Benchmark for Cs2PtF6 (Fm-3m)

Lattice constant a
- calculated, HSE06: 9.171 Å
- calculated, r2SCAN: 9.011 Å
- calculated, PBEsol: 8.969 Å
- lab: 9.055 Å (X-ray powder diffraction)